First-principles data

Within DFT (r2SCAN), Cd2SSe in Pmmn is found to have a lattice constant a of 3.938 Å, a lattice constant b of 5.584 Å, a lattice constant c of 7.889 Å, a density of 6.430 g/cm³ and a mean distance to the nearest neighbour of 2.745 Å.
C$_6$H$_{10}$INO$_2$ in P$\bar{1}$ was studied in r2SCAN+D3(BJ), where its lattice constant a equals 5.892 Å, its lattice constant b equals 6.537 Å, its lattice constant c equals 11.76 Å, its density equals 2.128 g/cm³, its mean distance to the nearest neighbour equals 1.183 Å and its shortest distance from N to its first shell of neighbours equals 1.021 Å. When it is measured, a = 6.165, b = 6.762, c = 11.761 Å (single crystal, 293 K, single-crystal X-ray diffraction, on the paper's own axes).
TiPt2S3Se3 in R3 was studied in AM05, where its computed band gap equals 0.78 eV.
Within DFT (PBEsol), ZrCoGe in P6$_3$/mmc is found to have a lowest optical phonon at the zone centre (negative if imaginary) of -122.6 cm⁻¹.
D022 VAl$_3$ was studied in MS-B86bl, where its volume equals 14.8 Å³/atom.
Within DFT (PBEsol), K2AgAuS2 in P-6m2 is found to have a formation energy of -0.65 eV/atom.
Ti$_2$Ir$_2$Co$_2$ZnAl in P$\bar{4}$m2 was studied in WC, where its net magnetic moment equals 0.13 μB/atom.
Ba$_2$NiP$_2$ in I4/mmm was studied in DFT (r2SCAN), where its density of states within about 0.2 eV of the Fermi level equals 0.245 states/eV per atom, its spin polarisation near the Fermi level equals -67.18 % and its largest spin moment on one atom equals 1.008 μB.
MgGeZnSe$_3$ in P3m1 was studied in DFT (r2SCAN), where its density equals 5.362 g/cm³, its mean distance to the nearest neighbour equals 2.721 Å, its lattice constant a equals 3.881 Å, its lattice constant c equals 9.480 Å and its mean distance from the Ge site to its 6 nearest neighbours equals 2.800 Å.
Within hybrid DFT (HSE06), Pt7Ni in Fm-3m (-1% uniaxial strain along [111]) is found to have a density of states within about 0.2 eV of the Fermi level of 0.545 states/eV per atom, a spin polarisation near the Fermi level of -11.22 % and a largest spin moment on one atom of 1.520 μB.
Within PET-OMAD-S (machine-learned potential), Cs$_4$CuHgAs$_2$ in C2/m is found to have a formation energy of -0.29 eV/atom.
Mn4FePtNi4 in P4mm (+1.6% biaxial strain in the (001) plane, other dimensions held) was studied in DFT (r2SCAN), where its density of states within about 0.2 eV of the Fermi level equals 0.579 states/eV per atom, its spin polarisation near the Fermi level equals -50.59 % and its largest spin moment on one atom equals 3.795 μB.
Within DFT (r2SCAN), RhCo in Pm$\bar{3}$m (remark: doubtful: it includes the strain energy of another functional's geometry) is found to have an energy relative to the C2/m structure of -57.89 meV/atom.
Within DFT (LDA), InAu$_2$Sb in P2$_1$/m (remark: doubtful: it includes the strain energy of another functional's geometry) is found to have a formation energy of -0.12 eV/atom.
C20F18N4 in P-1 was studied in rVV10, where its lowest optical phonon at the zone centre (negative if imaginary) equals 33.70 cm⁻¹.
ordered YGa$_{0.5}$Al$_{0.5}$N$_2$ in C2/m (+1% uniaxial deformation along [010]) was studied in DFT (r2SCAN) (remark: doubtful), where its mean electron effective mass equals 0.39 m_e.
alamosite (PbSiO$_3$) was studied in DFT (PBEsol), where its volume equals 14.9 Å³/atom. Experimentally, it has a volume of 14.79 Å³/atom (diffraction).
TiTaS2Te2 in P3m1 was studied in rev-vdW-DF2, where its volume equals 22.7 Å³/atom.
Within DFT (PBEsol), Cd$_6$S$_4$SeTe in Cm (remark: doubtful: the gap is so narrow that the bands may be inverted) is found to have a mean electron effective mass of 0.08 m_e.
Within revTPSS, ordered CuGa$_{0.5}$Al$_{0.5}$O$_2$ in P$\bar{3}$m1 (+1.6% (0001) biaxial strain) (remark: doubtful) is found to have a hole mass (harmonic mean over directions) of 4.065 m_e.
Within MACE-MPA-0 (machine-learned potential), SrZn$_2$Ga$_2$ in P4/nmm is found to have a lowest optical phonon at the zone centre (negative if imaginary) of 49.66 cm⁻¹.
Within DFT (r2SCAN), Na$_3$Mn$_2$BiO$_6$ in C2/m (under 10 GPa) is found to have a volume of 11.1 Å³/atom.
Pt$_2$NiZn in Pmmm (NM calculation) was studied in DFT (r2SCAN), where its density of states within about 0.4 eV of the Fermi level equals 1.193 states/eV per atom and its energy relative to the ferromagnetic start equals 177.6 meV per Ni atom.
NiAs-type BeTe in P63/mmc (at 5 GPa) was studied in hybrid DFT (HSE06), where its computed band gap equals 0.00 eV. When BeTe (F-43m) at ambient pressure is measured, the band gap is 2.8 eV (indirect).
Within DFT (LDA), SrCd$_2$As$_2$ in P$\bar{3}$m1 is found to have a formation energy of -0.67 eV/atom.
Within DFT (PBEsol), Cu$_2$HfZr$_2$S$_8$ in C2/m is found to have a volume of 19.4 Å³/atom.
Within PET-OMAD-S (machine-learned potential), LaBi in P4/mmm (under 3 GPa) is found to have a volume of 29.8 Å³/atom.
Ta5C3P2 in R-3m (-3% uniaxial strain along [0001]) was studied in DFT (PBEsol), where its volume equals 12.6 Å³/atom.
Sc$_4$ZrN$_5$ in I4/m (using the Y$_4$ZrN$_5$ cell parameters) was studied in PET-OMAD-S (machine-learned potential), where its bulk modulus equals 107 GPa.
Within DFT (PBEsol), V$_2$W$_4$C$_3$N$_3$ in P3m1 (using the Nb$_2$W$_4$C$_3$N$_3$ cell parameters) is found to have an elastic constant C33 of 659.2 GPa, an elastic constant C44 of 169.6 GPa, a Poisson's ratio (Hill average) of 0.199, a longitudinal speed of sound in a polycrystal of 6.644 km/s, a transverse speed of sound in a polycrystal of 4.072 km/s and an elastic Debye temperature of 612.3 K.
Within HSE06+D3, C$_6$H$_{14}$N$_2$ in P2$_1$/c (+1.5% (001) biaxial strain) is found to have a mean electron effective mass of 1.32 m_e.
Within DFT (PBEsol), LiErS2 in R-3m is found to have a volume of 19.2 Å³/atom.